DFT results

Calculations on LiTa(BO3)2 (space group R-3, No. 148) with HSE06 yield a calculated min. direct gap of 5.85 eV, a density of 5.07 g/cm^3 and an E_hull (compound itself excluded from the hull) of 70 meV atom⁻¹.
With r2SCAN, we obtain for Sc2Zr3Co13 (space group P3m1) a calculated VBM–CBM gap of 0.00 eV.
With PBE force theorem, mean field, we obtain for SrMn2H6 (space group I41md, No. 109) (transition: Curie) a Curie point from molecular-field theory with force-theorem exchange constants of 1322 K.
With r2SCAN, we obtain for KYCo2O6 (space group P4/mmm, No. 123) an E_form of -1.82 eV per atom.
With r2SCAN, we obtain for Cu4Au3 (space group R-3m, No. 166) a density of 13.72 g/cm^3, an E_hull (compound itself excluded from the hull) of 147 meV atom⁻¹, an energy of cohesion of 3.60 eV per atom and a N(EF) of 0.30 per eV per atom.
Calculations on Cs2TiS3 (space group Cmcm) with HSE06 yield a calculated min. direct gap of 2.23 eV.
With r2SCAN, we obtain for NaBTeO5 (space group C2/c, No. 15) a magnetic moment per atom of 0.00 μB/atom.
With r2SCAN, we obtain for Cs2Hg2I5Br (space group C2, No. 5) a magnetic moment per atom of 0.00 μB/atom.
Calculations on baddeleyite-type TiO2 (space group P21/c) with r²SCAN+rVV10 yield a calculated min. direct gap of 2.71 eV. In the lab, TiO2 (anatase, I41/amd) shows a smallest direct gap of 3.5 eV.
With the Hubbard-I limit (on PBEsol, with multiplets scaled to measurement), we obtain for Eu2BeZnSi2 (space group Pmmn, No. 59) a f-ion valence in the Hubbard-I approximation of 2.
Calculations on CaHfPt2Sb2 (space group P-4m2, No. 115) (gap: HSE06, wavelength: 589, thickness: 500) with r²SCAN with independent particles and HSE06's gap yield a high-frequency dielectric constant ε∞ in the independent-particle approximation of 15.44.
With r²SCAN+U, we obtain for KFeO2 (space group I-4, No. 82) a magnetic moment per atom of 0.00 μB/atom.
With r2SCAN, we obtain for RaBaPo2 (space group Amm2, No. 38) a density of 7.11 g/cm^3, an E_hull (compound itself excluded from the hull) of 109 meV atom⁻¹ and an energy of cohesion of 3.68 eV per atom.
With r²SCAN+U+rVV10, we obtain for Ag2MoCl4 (space group P4/mcc, No. 124) a magnetic moment per atom of 0.00 μB/atom.
With r2SCAN, we obtain for CsNaMgI4 (space group I222, No. 23) a calculated VBM–CBM gap of 4.51 eV.
Calculations on CaRh4Be2Ge2 (space group I4/mmm) with r2SCAN yield a calculated VBM–CBM gap of 0.00 eV.